cubic nickel monoxide (Fm-3m) | optB88-vdW (remark: doubtful) | cell volume per atom 9 A^3/atom [experimental value: volume 9.08 Å³/atom (diffraction)]
tetragonal ordered In₀.₅Al₀.₅Sb (I-42d) | PET-MAD-S 1.6+D3(BJ) (machine-learned potential) | cell volume per atom 32 A^3/atom
tetragonal Fe₃Co₃Mg₂C₂ (P4mm), +0.5% uniaxial strain along [110] | DFT (PBEsol) | cell volume per atom 11 A^3/atom
α-magnesium sulphate, -1.5% biaxial strain in the (001) plane | PET-MAD-S 1.6 (machine-learned potential) | cell volume per atom 11 A^3/atom [experimental value: unstrained MgSO4 (Cmcm): volume 10.96 Å³/atom (4 K, diffraction)]